Computed values

| crystal | symmetry | system | theory | remark | result | experimental value |
|---|---|---|---|---|---|---|
| Pt$_3$Ag$_2$Cu | P$\bar{3}$m1 | +2% strain applied along the [11$\bar{2}$0] axis | DFT-PBEsol | - | volume 15 Å³/atom | - |
| Sc$_3$CoAl$_3$SiGe | P$\bar{6}$ | - | TM | - | density of states within about 0.4 eV of the Fermi level 0.344 states/eV per atom; energy of mixing from Sc3CoAl3Ge2 and Sc3CoAl3Si2 in the P-62m structure -0.154 meV/atom | - |
| TiTa$_2$Mo | Immm | - | r²SCAN+SOC | - | density of states within about 0.4 eV of the Fermi level 1.101 states/eV per atom | - |
| KScS$_2$ | R$\bar{3}$m | - | r²SCAN+D3(BJ)-ATM | - | volume 23 Å³/atom | volume 22.76 Å³/atom (292 K, diffraction) |
| Heusler NbCo$_2$Al | - | ε$_{biax}$ = +1.6% in the (001) plane | WC | - | magnetic moment 0.5 μB/atom | unstrained NbCo2Al (L2_1, Fm-3m): saturation moment per atom 0.338 μB |
| Hf$_3$TiN$_3$ | R3m | - | DFT-PBEsol | - | lowest optical phonon at the zone centre (negative if imaginary) 35.70 cm⁻¹ | - |
| MoW$_2$AlN$_4$ | P3m1 | - | PET-OMat-S (machine-learned potential) | - | lowest optical phonon at the zone centre (negative if imaginary) 51.69 cm⁻¹ | - |
| MgCd3Te4 | I-42m | - | r²SCAN+rVV10+SOC | - | calculated band gap 1.4 eV | - |
| Hf$_2$Si$_3$C$_4$Ge | R3m | P = 6 GPa | PET-OMat-S (machine-learned potential) | without LO-TO splitting | highest zone-center phonon 817 cm-1 | - |
| YSAt | P2$_1$/m | - | r²SCAN+D3(BJ)+SOC | - | volume 36 Å³/atom | - |
| TiTaNi$_2$Al$_4$ | Pmm2 | -3% strain applied along the [001] axis | optPBE-vdW | - | volume 15 Å³/atom | - |
| Mo$_4$Si$_2$CN | P$\bar{3}$m1 | - | DFT (LDA) | - | calculated band gap 0.0 eV | - |